- CaMnSn in P4/nmm, tetragonal: PET-OMat-S (machine-learned potential) (remark: not the ground state) volume 25.4 Å³ per atom [lab value: volume 25.16 Å³/atom (diffraction)]
- Ca2RhVO6 in P4/mmm, tetragonal: SevenNet-0 (machine-learned potential) volume 11.8 Å³ per atom
- MnSi2 in I4/mcm, tetragonal: SevenNet-l3i5 (machine-learned potential) volume 12.5 Å³ per atom
- LaNi3 in R-3m, rhombohedral, biaxially strained by -0.5% in the (0001) plane: CHGNet 0.3.0 (machine-learned potential) volume 15.3 Å³ per atom [lab value: unstrained LaNi3 (R-3m): volume 15.56 Å³/atom (diffraction)]
- MoCo3 in P-6m2, hexagonal: PET-OMat-S (machine-learned potential) volume 12.1 Å³ per atom [lab value: MoCo3 (P63/mmc): volume 11.69 Å³/atom (diffraction)]
- Sc2InN3 in C2/m, monoclinic, C2/m-ordered, unlike-pair fraction 44%: DFT (LDA) volume 11.4 Å³ per atom
- ordered Ge0.5Si0.5O2 in Ima2, orthorhombic, at a pressure of 6 GPa: PET-OMat-S (machine-learned potential) volume 15.3 Å³ per atom
- ordered W0.5Mo0.5S0.75Se1.25 in P3m1, trigonal, biaxially strained by -0.8% in the (0001) plane: PET-OMAD-S+D3(BJ) (machine-learned potential) volume 17.6 Å³ per atom
- ScPb2SbO6 in P4/mmm, tetragonal, P4/mmm-ordered, unlike-pair fraction 67%: DFT (PBE) volume 13.8 Å³ per atom
- HfSnO4 in Pmc2_1, orthorhombic: MACE-MPA-0+D3(BJ) (machine-learned potential) volume 17.9 Å³ per atom
- ordered Ba0.5Sr0.5TiO3 in Pmm2, orthorhombic, biaxially strained by +0.5% in the (100) plane: PET-OMat-S+D3(BJ) (machine-learned potential) volume 12.6 Å³ per atom
- PdAu3 in I4/mmm, tetragonal, -1.5% [001] uniaxial strain: DFT (r2SCAN) volume 16.9 Å³ per atom